## AgHg2InS4 (No. 121), +2% [001] uniaxial strain
r2SCANh results
computed band gap Eg: 0.87 eV

## W3CuAl2 (P2/m)
HSE06 results
computed band gap Eg: 0.00 eV

## Mg2CdZnTe3Se (Pmm2)
evGW0@r2SCAN results
computed band gap Eg: 2.53 eV

## CaBe2As2 (No. 164)
GW (G0W0 from r2SCAN) results
computed band gap Eg: 1.58 eV

## Mg2ZnCdSe4 (Cm), +3% biaxial strain in the (010) plane, other dimensions held
GLLB-SC results
computed band gap Eg: 2.69 eV

## NSe (C2/c), at 0.5 GPa
HSE06+D3(BJ) results
computed band gap Eg: 2.86 eV

## LaRuCuB2 (No. 119)
HSE12s results
computed band gap Eg: 0.00 eV

## La2Al3Ge (No. 25)
r2SCAN+D3(BJ) results
computed band gap Eg: 0.00 eV

## Ba4RhAsCl2 (No. 10)
EV93 results
computed band gap Eg: 1.14 eV

## SrNbNO2 (I4cm), -1% uniaxial strain along [110]
r2SCAN+rVV10 results
computed band gap Eg: 1.76 eV
expt.: unstrained SrNbNO2 (perovskite, I4/mcm): band gap 1.8 eV (powder, UV-vis diffuse reflectance spectroscopy)

## TaNi6Zn (No. 187)
HSE06 results
computed band gap Eg: 0.00 eV

## ordered W0.4Mo0.6 (No. 166)
WC results
computed band gap Eg: 0.00 eV

## hcp Cd
PBEsol results
computed band gap Eg: 0.00 eV
expt.: band gap 0 eV (a metal, no gap)

## La2Pt2Hg (No. 71)
r2SCAN results
remark: doubtful: it relaxed to a cell whose proportions differ from the given one's by over 8%
computed band gap Eg: 0.00 eV

## PbCl2 (No. 11), +1.5% (100) biaxial strain
HSE06 results
computed band gap Eg: 4.39 eV
expt.: unstrained PbCl2 (orthorhombic, Pnma): band gap 4.88 eV (298 K)

## ordered SrMo0.5W0.5O3 (No. 2)
HISS results
computed band gap Eg: 0.00 eV